DFT results

Calculations on the ytterbium silver germanide YbAgGe (space group P-62m, #189) with HSE yield a magnetic moment of 0.0 μ_B/atom.
With revTPSS, we obtain for rhodochrosite (MnCO3) (space group R-3c) a cell length a of 4.786 Å and a c of 15.630 Å. As measured, it has a = 4.773, c = 15.642 Å (295 K, diffraction).